Computed values

- Ti4NbAl5 (Cm), neutral interstitial niobium (Nb(i)), vs. pure elements, 30 atoms/cell: DFT (PBEsol) (remark: doubtful: a label or description may not fit the structure that was computed) formation enthalpy 2.44 eV
- Rb2KTa3O9 (P3m1): HSE06 hybrid DFT elastic constant C11 259.7 GPa, elastic constant C12 98.71 GPa, elastic constant C13 55.94 GPa, elastic constant C33 264.5 GPa, elastic constant C44 23.98 GPa, highest phonon frequency at q = 0 for the cell used in the calculation 888.4 cm^-1
- Ca3Sn (P6_3/mmc): r2SCAN+D3(BJ) E_f -0.56 eV/atom
- PtCo5Al6 (Cmmm): optB88-vdW DOS within ~0.4 eV of EF 0.513 states/eV per atom, spin polarization near the Fermi level 18.02 %, largest on-site spin moment 0.288 Bohr magnetons
- HfZrS2Te2, two-dimensional crystal: HISS computed maximum gap around the Fermi energy 0.454 eV, computed occupied-unoccupied gap 0.454 eV
- Ga4Se3S (Pmn21), neutral H interstitial, 32-atom cell: HSE06+D3(BJ) computed maximum gap around the Fermi energy 1.321 eV, computed occupied-unoccupied gap 0.000 eV
- Ba4SrAu2O8 (I4/mmm), neutral Ba interstitial, 30-atom cell: r2SCAN0 (remark: doubtful) computed maximum gap around the Fermi energy 2.005 eV
- Ba2MgF6 (P-3m1), neutral O interstitial, 27-atom cell, from the pure elements: optB86b-vdW (remark: doubtful: it includes the strain energy of another functional's geometry) formation enthalpy 3.09 eV
- Cu2HgSiSSe3 (Cm), (010) surface plane, 8.0 Å thick layer: DFT-LDA E_vac − E_CBM 4.44 eV
- NbRhCu4 (F-43m), neutral vacant copper site (VCu), vs. pure elements, 24 atoms/cell: PET-OMAD-S (machine-learned potential) formation enthalpy 0.92 eV
- MnNi3Ga (C2/c), (001) surface plane, 8.2 Å thick layer: DFT (PBEsol) γ_surf 1.95 J/m^2
- VSnO4 (I4_1md), (110) surface plane, 9.2 Å thick layer: HSE06 hybrid DFT ionization potential (IP) 6.65 eV
- Na4Cd4AsP3 (P-43m): PET-MAD-S 1.6 (machine-learned potential) volume 21.9 Å^3/atom
- BaPdGe (P2_13), (110) surface plane, 14.3 Å thick layer: HISS computed band gap Eg 0.00 eV
- MnPt8 (I4/mmm), platinum-site nickel (NiPt) (next to 1 Mn and 11 Pt), on 1 of 24 sublattice sites: r2SCAN+rVV10 (remark: doubtful: it includes the strain energy of another functional's geometry) ΔE_sub 0.03 eV
- TiTa3Co8 (P-4m2), neutral vacant tantalum site (VTa) (next to 12 Co and 4 Ta), vs. pure elements, 24 atoms/cell: DFT (PBEsol) formation enthalpy 2.93 eV
- NiAs-type aluminum phosphide (P6_3/mmc), aluminum-site indium (InAl), on 1 of 18 sublattice sites: DFT (PBEsol) DOS within ~0.4 eV of EF 0.210 states/eV per atom
- KGaPo2 (I4/mcm), (100) surface plane, 8.7 Å thick layer: r2SCAN meta-GGA ionization potential (IP) 5.20 eV
- Al2Mo3W2 (R-3m): PET-OMat-S (machine-learned potential) volume 15.7 Å^3/atom
- Sc3Pd2 (P4/mbm), (100) surface plane, 10.9 Å thick layer: BLYP DOS within ~0.2 eV of EF 1.200 states/eV per atom
- Sr2Au2Bi, (110) film, about 14 Å thick (on the ordered crystal's own axes), with Ba for the outermost Sr: HISS DOS within ~0.2 eV of EF 0.264 states/eV per atom
- PtSe2 (R-3m), sheet, 3 layers: HSE06+D3 E_vac − E_CBM 4.37 eV
- TiCo (Cmcm): optB88-vdW (remark: doubtful: it includes the strain energy of another functional's geometry) E_f -0.45 eV/atom [lab value: TiCo (Pm-3m): formation enthalpy -82.6 kJ/mol (298 K, direct synthesis calorimetry)]
- CrPO5, phosphorus-site silicon (SiP) in a sheet, on 1 of 4 sublattice sites: HSE12s total spin moment ms of the cell 3 Bohr magnetons